Computed values

## Ge3Si7 in No. 44
r²SCAN results
calculated widest DOS gap near the Fermi level E_F: 0.689 eV
calculated HOMO-LUMO energy gap ΔE_HL: 0.689 eV
experiment: Si0.70Ge0.30 (alloy, amorphous): optical gap 1.5 eV (film, hydrogenated (a-Si1-xGex:H))

## MgCdAl4O8 in No. 216
mBJ results
calculated widest DOS gap near the Fermi level E_F: 5.403 eV
calculated HOMO-LUMO energy gap ΔE_HL: 5.403 eV

## magnesium indium sulfide in No. 141, Sn_In, 1/8 substitution
PBEsol results
calculated widest DOS gap near the Fermi level E_F: 0.915 eV
calculated HOMO-LUMO energy gap ΔE_HL: 0.000 eV

## In2Ga2P3As in Pmm2, neutral As-on-P antisite (site 2 of 2), 32-atom cell
HSE06@PBE results
calculated widest DOS gap near the Fermi level E_F: 1.300 eV
calculated HOMO-LUMO energy gap ΔE_HL: 1.300 eV

## lithium hexafluoroniobate in No. 148, Ta_Nb, 1/4 substitution
r²SCAN results
calculated widest DOS gap near the Fermi level E_F: 5.934 eV
calculated HOMO-LUMO energy gap ΔE_HL: 5.934 eV

## Mg4HfN4 in No. 215
revTPSS results
calculated widest DOS gap near the Fermi level E_F: 2.351 eV
calculated HOMO-LUMO energy gap ΔE_HL: 2.351 eV

## W3MoSe8 in No. 25, Br_Se (site 4 of 4), x_Br = 6.25%
HSE06 results
calculated widest DOS gap near the Fermi level E_F: 0.466 eV
calculated HOMO-LUMO energy gap ΔE_HL: 0.000 eV
total spin moment m_s of the cell: 1 Bohr magnetons
maximum atom-resolved spin moment: 0.676 Bohr magnetons

## rhombohedral BTO in No. 160, N_O, x_N = 16.7%
HSE03 results
remark: doubtful
calculated widest DOS gap near the Fermi level E_F: 0.385 eV
experiment: undoped BaTiO3 (P4mm): band gap 3.1 eV (powder, diffuse reflectance)